DFT results

SrPt2In (Pmma)
functional: r2SCAN
DOS(E_F): 0.46 per eV per atom

monoclinic La4CuNiO8 (C2/m, no. 12)
functional: HSE06
calculated minimum direct band gap: 3.16 eV

A-site-ordered perovskite YCu3Fe4O12
functional: r2SCAN+U shifted to the HSE06 gap
direct absorption coefficient at 589 nm: 3.0 per μm
limiting efficiency of a 0.5-micrometre-thick solar cell based on the direct absorption spectrum: 21.1 %

trigonal CoSb2O6 (P321, no. 150)
functional: HSE06
size of the largest magnetic moment inside any cobalt atomic sphere: 2.61 Bohr magnetons
experiment: CoSb2O6 (P42/mnm): ordered moment = 3.3 μB (powder, for Co, neutron diffraction)

La2MnPt4Si3 (P-4m2)
functional: r2SCAN
magnitude of e²qQ/h at the Mn site: 28.6 MHz
Mn NQR frequency ν_NQR (highest line): 8.55 MHz

EuNb2O6 (Pnma)
functional: r2SCAN
magnitude of e²qQ/h at the Nb site: 41.9 MHz
Nb NQR frequency ν_NQR (highest line): 6.71 MHz

hexagonal Mo4ZnGeC2 (P-6m2, no. 187)
functional: r2SCAN
DOS(E_F): 0.45 per eV per atom

rhombohedral Y4PtZn2Al (R-3m, no. 166)
functional: r2SCAN
magnitude of e²qQ/h at the Al site: 2.08 MHz
Al NQR frequency ν_NQR (highest line): 0.625 MHz

tetragonal BiCuCr2O8 (I-4m2, no. 119)
functional: r2SCAN+U
distance to the convex hull: 85 meV per atom
crystallographic density D_x: 5.31 g/cc
energy of formation including the spin-orbit interaction: -1.397 eV/atom

orthorhombic Y2RhIrZn (Imm2, no. 44)
functional: r2SCAN
average partial charge on yttrium by Bader partitioning: 1.66 e
average partial charge on rhodium by Bader partitioning: -1.42 e
average partial charge on iridium by Bader partitioning: -1.86 e
average partial charge on zinc by Bader partitioning: -0.04 e

tetragonal CoNi3Pt12 (P4/mmm, no. 123)
functional: r2SCAN
magnetic moment on the cobalt atom: 2.30 Bohr magnetons

trigonal SbTeAt (P3m1, no. 156)
functional: r2SCAN+rVV10 shifted to the HSE06 gap
calculated absorption onset relative to the band gap: 0.04 eV
photon energy hν at the 10 per micron onset of direct absorption: 1.43 eV
direct absorption coefficient at 589 nm: 41 per μm
limiting efficiency of a 0.5-micrometre-thick solar cell based on the direct absorption spectrum: 29.9 %